Simulation summary

B5AlN4P2 (R3, #146)
functional: rMS-RPBEl
volume: 9.1 Å³ per atom

Ti2Fe2Rh2SiAl (P-4m2, #115)
functional: r2SCAN
volume: 12.8 Å³ per atom

wurtzite zinc telluride, -2.4% biaxial strain in the (10-10) plane
functional: r2SCAN
volume: 27.7 Å³ per atom
lab value: unstrained ZnTe (P63mc): volume = 27.59 Å³/atom (diffraction)

Pb8S5SeTe2 (P2/m, #10), +3% uniaxial strain along [001]
functional: PET-MAD-S 1.6 (machine-learned potential)
volume: 29.4 Å³ per atom